DFT (PBEsol) run on K5NaSe3 (potassium sodium selenide) (P-62m), at p = 6 GPa finished: calculated band gap = 1.02 eV
DFT (PBE) run on FeSi-type RuSi (P213) finished: lattice constant a = 4.734 Å, density = 8.085 g/cm³, mean distance to the nearest neighbour = 2.392 Å, shortest distance from Ru to its first shell of neighbours = 2.392 Å, longest distance from Ru to its first shell of neighbours = 2.900 Å [experiment: a = 4.701 Å (powder), density = 8.3 g/cm³ (cubic, T^4)]
SevenNet-l3i5 (machine-learned potential) run on Li2TaNbO6 (lithium tantalum niobium oxide) (C2) finished: formation energy = -2.55 eV per atom
WC run on PbBi intermetallic (Fm-3m) finished: volume = 32.9 Å³ per atom
DFT (r2SCAN) run on TiVO4 (titanium vanadium oxide) (Pmc21), (001) in-plane biaxial strain of +2% finished: net magnetic moment = 0.17 μB per atom
DFT (PBE) run on Mn4Hf4Ge7 (manganese hafnium germanide) (I4/mmm) finished: volume = 15.7 Å³ per atom
DFT (PBEsol) run on SnPbSi2Ge4 (I-4), -2% biaxial strain in the (001) plane finished: volume = 24.7 Å³ per atom
optB88-vdW run on In5GaAs6 (indium gallium arsenide) (P-4m2) finished: volume = 29.1 Å³ per atom